Calculated properties

We ran TASK on AgHgPS4 (Pc, #7) and found that its computed largest spacing between adjacent energy levels near the Fermi level is 2.386 eV and its computed energy gap between occupied and unoccupied states is 2.386 eV. Experimentally, AgHgPS4 (Pc) has a band gap of 2.63 eV (optical band gap). When Si substituting for Ge (9-fold site) in Ta4Pt5Ge5 (P1) (1 in 10) is calculated with HSE, the computed largest spacing between adjacent energy levels near the Fermi level is 1.656 eV and the computed energy gap between occupied and unoccupied states is 1.656 eV. We ran HSE on a substitutional Ga impurity at the In site (Ga_In) in tetragonal silver indium sulfide (1 out of 10) and found that its computed largest spacing between adjacent energy levels near the Fermi level is 1.563 eV and its computed energy gap between occupied and unoccupied states is 1.563 eV. Experimentally, undoped AgInS2 (chalcopyrite, I-42d) has a band gap of 1.9 eV (direct, at unspecified low temperature, electroreflectance). When a substitutional Ca impurity at the K site (Ca_K) (9-fold site) in KInBr3 (P-3, #147) (1 out of 8) is calculated with DFT-LDA (remark: doubtful: the moment doesn't fit the electron count, so bands are partly filled on this k-mesh), the computed largest spacing between adjacent energy levels near the Fermi level is 1.659 eV and the computed energy gap between occupied and unoccupied states is 0.000 eV. We ran HSE on the neutral Ga vacancy (V_Ga) in AgGaGeSe4 (I-4, #82) (56-site supercell) and found that its computed largest spacing between adjacent energy levels near the Fermi level is 1.317 eV, its computed energy gap between occupied and unoccupied states is 1.317 eV, its net spin magnetic moment per cell is 1 Bohr magnetons and its maximum local spin moment is 0.289 Bohr magnetons. In the lab, undoped Ag0.5Ga0.5Ge0.5Se2 (alloy, I-42d) shows a band gap of 1.86 eV. When willemite-II silicon nitride is calculated with WC, the computed largest spacing between adjacent energy levels near the Fermi level is 4.009 eV and the computed energy gap between occupied and unoccupied states is 4.009 eV. Experiment gives Si3N4 (amorphous) a band gap of 5.0 eV (stoichiometric). We ran HSE on a substitutional Se impurity at the O site (Se_O) (site 3 of 4) in SnGe3O8 (P2/m, #10) (1 out of 32) and found that its computed largest spacing between adjacent energy levels near the Fermi level is 1.893 eV and its computed energy gap between occupied and unoccupied states is 1.893 eV. When a substitutional Rh impurity at the Pb site (Rh_Pb) (6-fold site) in minium (red lead) (1 out of 12) is calculated with HSE (remark: doubtful), the computed largest spacing between adjacent energy levels near the Fermi level is 1.212 eV. Experiment gives undoped Pb3O4 (P42/mbc) a band gap of 2.1 eV (diffuse reflectance spectroscopy). We ran HSE on a substitutional Mg impurity at the Cd site (Mg_Cd) (site 3 of 4) in Cd4Hg3Te7 (R3m, #160) (1 out of 12) and found that its computed largest spacing between adjacent energy levels near the Fermi level is 0.643 eV and its computed energy gap between occupied and unoccupied states is 0.643 eV. When a substitutional Pt impurity at the Si site (Pt_Si) in chalcopyrite zinc silicon phosphide (I-42d, #122) (1 out of 10) is calculated with GGA-PBEsol, the computed largest spacing between adjacent energy levels near the Fermi level is 0.591 eV and the computed energy gap between occupied and unoccupied states is 0.021 eV. In the lab, undoped ZnSiP2 (chalcopyrite, I-42d) shows a band gap of 2.07 eV (298 K, pseudodirect, possibly indirect). We ran MS0 on ZrSSe (P3m1, #156) and found that its computed largest spacing between adjacent energy levels near the Fermi level is 0.608 eV and its computed energy gap between occupied and unoccupied states is 0.608 eV. In the lab, ZrSSe (P-3m1) shows a band gap of 1.46 eV (single crystal, n-type, approximate). When Ga substituting for Os in Rb2OsF2Br4 (C2/m) (1 in 4) is calculated with HSE, the computed largest spacing between adjacent energy levels near the Fermi level is 1.054 eV, the computed energy gap between occupied and unoccupied states is 0.000 eV, the net spin magnetic moment per cell is 7 Bohr magnetons and the maximum local spin moment is 1.512 Bohr magnetons. When a substitutional Ti impurity at the Hf site (Ti_Hf) (next to 2 S and 4 Se) in a sheet of Hf2Zr3S7Se3 (1 out of 4) is calculated with vdW-DF-C09, the computed largest spacing between adjacent energy levels near the Fermi level is 0.667 eV and the computed energy gap between occupied and unoccupied states is 0.667 eV. We ran DD-PBE0 on a substitutional Cl impurity at the F site (Cl_F) (next to 1 Sn) in Rb2PbSnF6 (R3, #146) (1 out of 24) and found that its computed largest spacing between adjacent energy levels near the Fermi level is 6.060 eV and its computed energy gap between occupied and unoccupied states is 6.060 eV. When the neutral As vacancy (V_As) (3-fold site) in CsMgInAs2 (C2/m, #12) (30-site supercell) is calculated with HSE, the computed largest spacing between adjacent energy levels near the Fermi level is 0.634 eV and the computed energy gap between occupied and unoccupied states is 0.000 eV. When neutral interstitial P (P_i) in In5GaP5As (Pmm2, #25) (24-site supercell) is calculated with TASK, the computed largest spacing between adjacent energy levels near the Fermi level is 0.896 eV and the computed energy gap between occupied and unoccupied states is 0.000 eV. When C substituting for O (next to 2 Ga and 1 Ta) in wolframite-type GaTaO4 (P2/c) (1 in 16) is calculated with HSE, the computed largest spacing between adjacent energy levels near the Fermi level is 3.237 eV and the computed energy gap between occupied and unoccupied states is 3.237 eV. Experimentally, undoped GaTaO4 (P2/c) has a band gap of 4.61 eV (powder, diffuse reflectance). When a substitutional P impurity at the Se site (P_Se) (10-fold site) in Sr2Bi2O2Se3 (C2/m, #12) (1 out of 9) is calculated with r²SCAN, the computed largest spacing between adjacent energy levels near the Fermi level is 1.297 eV and the computed energy gap between occupied and unoccupied states is 0.000 eV. When Mg3Nb6O11 (P-3m1, #164) is calculated with DD-r2SCANH, the computed largest spacing between adjacent energy levels near the Fermi level is 1.496 eV and the computed energy gap between occupied and unoccupied states is 1.496 eV. When a substitutional Re impurity at the Te site (Re_Te) in beta-tellurium trioxide (1 out of 8) is calculated with SG4, the computed largest spacing between adjacent energy levels near the Fermi level is 1.478 eV and the computed energy gap between occupied and unoccupied states is 0.000 eV. In experiments on undoped TeO3 (VF3-type rhombohedral (phase I, beta-TeO3), R-3c), the band gap is 3.25 eV (powder). When the neutral Zn vacancy (V_Zn) in Rb2Zn2OS2 (C2/m, #12) (28-site supercell) is calculated with HSE, the computed largest spacing between adjacent energy levels near the Fermi level is 2.287 eV, the net spin magnetic moment per cell is 2 Bohr magnetons and the maximum local spin moment is 0.715 Bohr magnetons. When a substitutional Te impurity at the Se site (Te_Se) (next to 2 Ba, 1 Ca and 3 Sr) in BaSr2CaSe4 (P2/m, #10) (1 out of 16) is calculated with HSE, the computed largest spacing between adjacent energy levels near the Fermi level is 2.847 eV and the computed energy gap between occupied and unoccupied states is 2.847 eV. We ran PBE0 on Mg7AuC12 (Cm, #8) (pair in the far arrangement) and found that its computed largest spacing between adjacent energy levels near the Fermi level is 1.923 eV and its computed energy gap between occupied and unoccupied states is 1.923 eV. We ran rVV10 on Ga8TeSe3S4 (Pm, #6) and found that its computed largest spacing between adjacent energy levels near the Fermi level is 0.486 eV and its computed energy gap between occupied and unoccupied states is 0.486 eV. We ran HSE on a substitutional P impurity at the vanadium site (P_V) (5-fold site) in lithium trivanadate (LiV3O8) (P2_1/m, #11) (1 out of 12) and found that its computed largest spacing between adjacent energy levels near the Fermi level is 2.894 eV and its computed energy gap between occupied and unoccupied states is 2.894 eV. We ran TASK on a neutral Te-on-Cd antisite (site 4 of 6) in Cd2STe (P3m1) (36-atom cell) and found that its computed largest spacing between adjacent energy levels near the Fermi level is 1.335 eV and its computed energy gap between occupied and unoccupied states is 1.335 eV. We ran OFR2 on kesterite CZTSe and found that its computed largest spacing between adjacent energy levels near the Fermi level is 0.365 eV and its computed energy gap between occupied and unoccupied states is 0.043 eV. Experimentally, it has a band gap of 1.0 eV. We ran OFR2 on BaHfS3 (R-3c) and found that its computed largest spacing between adjacent energy levels near the Fermi level is 1.314 eV and its computed energy gap between occupied and unoccupied states is 1.314 eV. When a substitutional Zn impurity at the Ga site (Zn_Ga) (site 1 of 3) in GaAlAsSb (Cm, #8) (1 out of 9) is calculated with HSE (remark: doubtful: the k-mesh, or the interpolation on it, may be too coarse), the computed largest spacing between adjacent energy levels near the Fermi level is 1.097 eV. When Cr substituting for Si in tetragonal SiS2 (I-42d) (1 in 8) is calculated with HSE03 (remark: doubtful), the computed largest spacing between adjacent energy levels near the Fermi level is 1.327 eV. We ran HSE on Hg substituting for Cd (site 2 of 3) in Mg3Cd3SSe5 (Cm) (1 in 9) and found that its computed largest spacing between adjacent energy levels near the Fermi level is 2.338 eV and its computed energy gap between occupied and unoccupied states is 2.338 eV. We ran HISS on the neutral O vacancy (Vac_O) in MgLa2VO6 (R-3, #148) (30-site supercell) (remark: doubtful) and found that its computed largest spacing between adjacent energy levels near the Fermi level is 1.303 eV.